{"formula": "orthorhombic Cs3BiSe4", "sg": "P212121", "xc": "r²SCAN+rVV10", "bulk modulus B0 [GPa]": 14}
{"formula": "tetragonal VCoPt2", "sg": "I4/mmm", "xc": "r²SCAN", "bulk modulus B0 [GPa]": 229}
{"formula": "tetragonal NaBa2Y2Os6Si6", "sg": "I4/mmm", "xc": "r²SCAN", "bulk modulus B0 [GPa]": 43}
{"formula": "orthorhombic NaGaSi2O6", "sg": "Pbca", "xc": "r²SCAN", "bulk modulus B0 [GPa]": 135, "expt.": "NaGaSi2O6 (clinopyroxene, C2/c): bulk modulus 122 GPa (300 K)"}
{"formula": "cubic Cu6HfO8", "sg": "Fm-3m", "xc": "r²SCAN+U", "bulk modulus B0 [GPa]": 151}
{"formula": "hexagonal NaY7C4", "sg": "P-6m2", "xc": "r²SCAN", "bulk modulus B0 [GPa]": 46}
{"formula": "hexagonal ZnBe2S3", "sg": "P61", "xc": "r²SCAN", "bulk modulus B0 [GPa]": 90}
{"formula": "H6Si2C2O3", "sg": "C2", "xc": "r²SCAN+rVV10", "bulk modulus B0 [GPa]": 13}